Simulation summary

Q: What does PET-OMAD-S (machine-learned potential) give for CdZn2STe2 (No. 44)?
A: The bulk modulus is 52 GPa.

Task: estimate the r2SCAN+rVV10 result for a (010)-oriented surface of double perovskite lanthanum zinc titanate (slab thickness = 5.6 Å).
Answer: ionisation energy 5.5 eV

Task: estimate the DFT (PBEsol) result for a (010)-oriented surface of marcasite-type osmium ditelluride (slab thickness = 16.0 Å).
Answer: workfunction 4.7 eV

Q: What does DFT (LDA) give for Hg2Mg2BeSe3Te2 (No. 8) (remark: doubtful: it includes the strain energy of another functional's geometry)?
A: The ΔHf is -0.6 eV per atom.

Q: What does r2SCAN+rVV10 give for neutral V_Se (site 2 of 3) in W3MoSe3Te5 (No. 8) (24-atom simulation cell)?
A: The mean outward NN displacement Δr around the defect is -0.097 angstrom and the largest displacement of a host atom is 0.137 angstrom.

Q: What does PET-OMAD-S (machine-learned potential) give for MgSc3In2 (No. 164)?
A: The C44 is 24.50 GPa, the νH is 0.313, the vL (polycrystal) is 4.461 km s⁻¹, the shear sound speed (polycrystalline) is 2.329 km s⁻¹ and the Debye temperature (elastic) is 278.2 K.

Task: estimate the PBEsol+D3(BJ) result for Si_As in Al4P3As (No. 156) (1 in every 4 substituted) (remark: doubtful: the moment doesn't fit the electron count, so bands are partly filled on this k-mesh).
Answer: total magnetization of the cell 0.556 μ_B and maximum spin magnetic moment on a single atom 0.088 μ_B

Task: estimate the DFT (r2SCAN) result for the (100) surface of YNbN2 (Pnma) (11.2 Å film).
Answer: average nearest-neighbor distance 2.082 angstrom, slab thickness between the outermost nuclei 10.07 angstrom and min. internuclear distance 1.804 angstrom

Q: What does r2SCAN+rVV10 give for Re_Cd in rhombohedral cadmium metastannate (1 in every 8 substituted)?
A: The ΔE_sub is 3.7 eV.

Q: What does hybrid DFT (HSE06) give for the (010) surface of Pb3TeO4I2 (Amm2) (5.7 Å film)?
A: The average nearest-neighbor distance is 2.276 angstrom, the slab thickness between the outermost nuclei is 7.036 angstrom and the min. internuclear distance is 1.861 angstrom.

Q: What does DFT (r2SCAN) give for Bi substituting for Si (next to 1 Ir, 7 Nb and 1 Si) in Nb2IrSi2 (C2/m) (1 in 12)?
A: The N(E) within ~0.4 eV of EF is 0.458 states/eV per atom.

Q: What does MS0 give for Hf_Ti (site 2 of 4) in Ti5NbC3 (No. 12) (1 in every 20 substituted) (remark: doubtful: it includes the strain energy of another functional's geometry)?
A: The ΔE_sub is 0.2 eV.

Task: estimate the vdW-DF3-opt2 result for a (110)-oriented surface of GaAl4N5 (No. 87) (slab thickness = 9.1 Å).
Answer: theoretical electronic band gap 2.1 eV

Task: estimate the optB88-vdW result for a neutral Te vacancy (site 1 of 3) in Ti5Te8 (C2/m) (26-atom cell).
Answer: N(E) within ~0.4 eV of EF 0.947 states/eV per atom

Q: What does SevenNet-0 (machine-learned potential) give for ScRhCuAl (No. 216)?
A: The atomic volume is 15 A^3/atom.

Task: estimate the DFT (r2SCAN) result for Ru2Co3Ni (No. 156) (remark: doubtful: it includes the strain energy of another functional's geometry).
Answer: ΔHf 0.1 eV per atom

Q: What does DFT (r2SCAN) give for Au7Zn2Ga2 (Imm2)?
A: The N(E) within ~0.4 eV of EF is 0.268 states/eV per atom.

Q: What does DFT (PBEsol) give for ZnCdGe2O6 (No. 146)?
A: The orientationally averaged effective hole mass (harmonic average) is 1.855 m_0 and the E_mix (ref. ZnGeO3 and CdGeO3, both R3c) is 21.57 meV/atom.

Q: What does TASK give for Zn2CdBeS2Te2 (Pm)?
A: The theoretical electronic band gap is 2.0 eV.

Q: What does GW (G0W0@r2SCAN) give for InAl2BP4 (No. 6)?
A: The theoretical largest energy gap near the Fermi level is 1.306 eV and the theoretical E_LUMO − E_HOMO is 1.306 eV.

Q: What does hybrid DFT (HSE06) give for the (001) surface of NbW6Mo5 (Immm) (20.1 Å film)?
A: The workfunction is 4.7 eV.

Q: What does rev-vdW-DF2 give for a sheet of NbW2S4Te2 (Cm) (2 layers)?
A: The N(E) within ~0.2 eV of EF is 0.386 states/eV per atom.

Task: estimate the DFT (PBEsol) result for a (110)-oriented surface of AgCu2Al (No. 99) (slab thickness = 8.7 Å).
Answer: N(E) within ~0.2 eV of EF 0.371 states/eV per atom

Task: estimate the PET-MAD-S 1.6 (machine-learned potential) result for Bi_Si (next to 4 Si and 4 Zr) in ZrSi2 (zirconium disilicide) (No. 15) (1 in every 20 substituted).
Answer: ΔE_sub 1.5 eV

Task: estimate the HISS result for a (0001)-oriented surface of Fe4CoAl2 (No. 166) (slab thickness = 5.8 Å).
Answer: N(E) within ~0.2 eV of EF 0.239 states/eV per atom, near-EF spin polarization 67.09 % and maximum spin magnetic moment on a single atom 3.290 μ_B

Task: estimate the AM05 result for a (110)-oriented surface of Ag2Cu3Al8 (No. 65) (slab thickness = 6.8 Å) (remark: doubtful: it includes the strain energy of another functional's geometry).
Answer: surface energy σ 1.2 J/m2

Task: estimate the SevenNet-0 (machine-learned potential) result for neutral V_Ir (next to 8 Ir and 4 Rh) in Ir3Rh2 (No. 139) (Rh-rich case, periodic cell with 25 atoms).
Answer: defect formation energy 1.5 eV

Q: What does hybrid DFT (HSE06) give for a (010)-oriented surface of Mg3SeTe2 (No. 9) (slab thickness = 13.3 Å)?
A: The electron affinity (EA) is 3.1 eV.

Q: What does DFT (PBEsol) give for SnGeSiO6 (No. 149)?
A: The static relative permittivity is 12.

Task: estimate the MVS result for a (110)-oriented surface of ScZrAl (No. 107) (slab thickness = 11.1 Å).
Answer: N(E) within ~0.2 eV of EF 0.857 states/eV per atom

Experimentally, NaAlSe2 (C2/c) has a volume of 24.88 Å³/atom (diffraction).
Q: What does PET-OMAD-S+D3(BJ) (machine-learned potential) give for NaAlSe2 (No. 122)?
A: The atomic volume is 24 A^3/atom.

Task: estimate the DFT (PBEsol) result for LiNaPb2BrCl5 (P1).
Answer: atomic volume 27 A^3/atom